DFT results

Calculations on CaCl2-type CaBr2 in Pnnm, No. 58 with BEEF-vdW yield a computed band gap E_g of 4.68 eV.
In experiments on AgSbO3 (Fd-3m), a = 10.25 Å. With optB88-vdW, we obtain for pyrochlore AgSbO3 a lattice parameter a of 10.392 Å.
Experimentally, NiTa2O6 (P42/mnm) has an ordered moment of 1.93 μB (tri-rutile, for Ni, 2 K, neutron powder diffraction). With vdW-DF3-opt2, we obtain for trirutile NiTa2O6 a spin magnetic moment of Ni of 1.52 Bohr magnetons.
Experimentally, TlCl (Pm-3m) has a formation enthalpy of -204.1 kJ/mol (298 K). With DFT (PBEsol), we obtain for TlCl in Pm-3m, No. 221 a heat of formation of -0.97 eV per atom.
With vdW-DF3-opt2, we obtain for C15 Laves phase CeIr2 a spin magnetic moment of Ce of 0.00 Bohr magnetons.
In experiments on RhGe (Pnma), the formation enthalpy is -0.5897 eV/atom (direct synthesis calorimetry). Calculations on orthorhombic RhGe with B3LYP yield a heat of formation of -0.61 eV per atom.
With r²SCAN0, we obtain for calcite-type GaBO3 in R-3c (on the r2SCAN structure) a computed band gap E_g of 7.53 eV.
With r²SCAN+D4, we obtain for YbPO4 in I41/amd, No. 141 a spin magnetic moment of Yb of 0.97 Bohr magnetons.